DFT results

C8H5NiS5 (#4), under an applied pressure of 3 GPa by rVV10 → volume 12.1 Å³/atom; vs experiment: C8H5NiS5 (P21) at ambient pressure: volume 14.36 Å³/atom (293 K, diffraction)